Calculated properties

Within r²SCAN+SOC, WGe5C6 (C222) is found to have a volume of 12.4 Å3/atom. Within r²SCAN+SOC, LaBaS2 (C2/m) is found to have a volume of 28.7 Å3/atom. SrCaAsI (R3m) was studied in PBEsol, where its volume equals 32.3 Å3/atom. Rb3TeF (Pm-3m) ((001)-plane biaxial strain: +3%) was studied in PET-OMAD-S (machine-learned potential), where its volume equals 34.4 Å3/atom. Within PBEsol, AlB2PAs2 (Imm2) (uniaxial strain ∥ [010]: -1%) is found to have a volume of 15.6 Å3/atom. Within SevenNet-l3i5+D3(BJ) (machine-learned potential), Zr2HfSiC4 (P3m1) ((11-20)-plane biaxial strain: +1.5%) is found to have a volume of 15.0 Å3/atom. Within LDA, SnGe3S2Se2 (R3m) ((0001)-plane biaxial strain: -1%) is found to have a volume of 21.1 Å3/atom. InTi2C MAX phase (uniaxial strain ∥ [0001]: -1.5%) was studied in r2SCAN, where its volume equals 14.9 Å3/atom. Within optB88-vdW, WS2 (R-3m) is found to have a volume of 18.3 Å3/atom. When WS2 (R3m) is measured, the volume is 17.74 Å³/atom (diffraction). AlB4As5 (R3m) was studied in PBEsol, where its volume equals 15.2 Å3/atom. ordered BaI0.5Br1.5 (P-4m2) was studied in MACE-MPA-0 (machine-learned potential), where its volume equals 42.0 Å3/atom. Within LDA, orpiment (As2S3) (P21/c) (remark: doubtful: it relaxed to a cell whose proportions differ from the given one's by over 8%) is found to have a volume of 20.5 Å3/atom. Experimentally, it has a volume of 23.38 Å³/atom (diffraction). Within PBEsol, CoPtIrTi (Pmmm) is found to have a volume of 13.3 Å3/atom. Within EAM (force field), Au4Ti (I4/m) is found to have a volume of 17.4 Å3/atom. ZnTa (P4/mmm) was studied in HSE06, where its volume equals 16.0 Å3/atom. Within LDA, H2P2ZrO6 (P-3) is found to have a volume of 12.0 Å3/atom. As measured, H2P2ZrO6 (P-3m1) has a volume of 12.89 Å³/atom (diffraction). Within r²SCAN+D4, In4Ga2P3Bi3 (Pmm2) is found to have a volume of 29.2 Å3/atom. Within vdW-DF-C09, Tl2TeCl2Br4 (I4/m) is found to have a volume of 30.4 Å3/atom. Within MS-PBEl, CaNi2Si2N (I4/mmm) is found to have a volume of 13.8 Å3/atom. Within HSE06, ZnHgSeS (Cc) (uniaxial strain ∥ [010]: -1.2%) is found to have a volume of 24.2 Å3/atom. Within HSE06, LaYSeS (Cm) is found to have a volume of 24.4 Å3/atom. Al2MgSe4 (I-42m) was studied in r²SCAN+D3(BJ), where its volume equals 24.8 Å3/atom. TiCd2Se2S2 (Fmm2) was studied in HSE06, where its volume equals 27.9 Å3/atom. ZnCaCs2As2 (P-4m2) was studied in PET-OMat-S (machine-learned potential), where its volume equals 33.5 Å3/atom. CdSn2Pb3Te6 (C2/m) was studied in SG4, where its volume equals 31.2 Å3/atom. Within r2SCAN, Zn2Cd3Se3STe (Cm) (uniaxial strain ∥ [010]: +2%) is found to have a volume of 26.8 Å3/atom. Within GFN1-xTB (tight binding), Al3GaInP5 (Imm2) ((001)-plane biaxial strain: -0.5%) is found to have a volume of 22.4 Å3/atom. Within r2SCAN, Os2Mn2YLaP4 (C222) is found to have a volume of 16.0 Å3/atom. AlMn (Cmcm) was studied in SCAN+rVV10, where its volume equals 14.0 Å3/atom. Within PBEsol, ScAgFr2Br2Cl4 (I4/mmm) is found to have a volume of 29.5 Å3/atom. Within PET-OMAD-S (machine-learned potential), MoHf (Cmm2) is found to have a volume of 17.9 Å3/atom. Within r2SCAN, Cu3Au-type Pt3Ge is found to have a volume of 15.2 Å3/atom.